Simulation summary

Within HSE06+D3, C₂H₄N₂O₂ (No. 14) (at a pressure of 3 GPa) is found to have a lattice constant a of 3.274 Å, a lattice constant b of 5.934 Å, a lattice constant c of 8.578 Å, a density of 1.859 g/cm³, a mean distance to the nearest neighbour of 1.101 Å and a shortest distance from H to its first shell of neighbours of 1.041 Å. Experimentally, C2H4N2O2 (P21/c) has a = 3.493, b = 6.195, c = 8.952 Å (single crystal, 100 K, single-crystal X-ray diffraction, on the paper's own axes).